DFT results

Crystal  Space group  Method  Volume [Å³/atom]  measured
Sr2NiTeO6  P21/c  r2SCAN+U  12.4  Sr2NiTeO6 (C2/m): volume 12.34 Å³/atom (diffraction)